Calculated properties

With PBEsol, we obtain for MoPtTaZn (space group Pmmm) a density of electronic states g(E) within roughly 0.2 eV on either side of the Fermi level of 0.751 states/eV per atom, a mean carrier speed at the Fermi energy of 3.938 10⁵ m/s, a G_VRH of 74.61 GPa, a Young's modulus E in the Hill approximation of 201.8 GPa, a direction-averaged Drude plasma frequency of 5.264 eV and a mean ρ0 × λ over crystal directions of 8.800 10⁻¹⁶ Ω m². With HSE06, we obtain for SrBi2S4 (space group R-3m) a theoretical band-gap energy of 1.76 eV. With r²SCAN, we obtain for Au₂InNi (space group P4/mmm) a product of resistivity and electron mean free path in the ab plane of 9.066 10⁻¹⁶ Ω m² and a ρ0λ along c of 9.862 10⁻¹⁶ Ω m². With MACE-MPA-0 (machine-learned potential), we obtain for AlC₂MgTi₄ (space group P-6m2) a lowest zone-center optical phonon frequency (negative if imaginary) of 72.05 cm-1. Calculations on Ga₃Ru₂Sr (space group P6/mmm) (at the lattice parameters of CaRu₂Ga₃) with PBEsol yield a density of electronic states g(E) within roughly 0.2 eV on either side of the Fermi level of 0.844 states/eV per atom, a direction-averaged Drude plasma frequency of 3.829 eV, a Drude ħω_p (ab-plane component) of 2.687 eV, a c-axis unscreened plasma energy of 5.435 eV, a mean ρ0 × λ over crystal directions of 15.07 10⁻¹⁶ Ω m² and a product of resistivity and electron mean free path in the ab plane of 22.21 10⁻¹⁶ Ω m². Calculations on scandium oxide (space group R-3) with PET-OMat-S (machine-learned potential) yield a volume per atom of 12.6 Å^3/atom. Measurements on Sc2O3 (Ia-3) find a volume of 11.92 Å³/atom (diffraction). With r²SCAN, we obtain for CuLi₂ (space group I4/mmm) a D_calc of 2.962 g/cm³, an average nearest-neighbor distance ⟨dNN⟩ of 2.629 Å, a cell length a of 2.647 Å, a length of lattice vector c of 12.39 Å and a mean Li-site bond distance (CN = 12) of 2.801 Å. With r²SCAN, we obtain for RuRh4Ga5 (space group P4/mmm) a volume per atom of 13.5 Å^3/atom.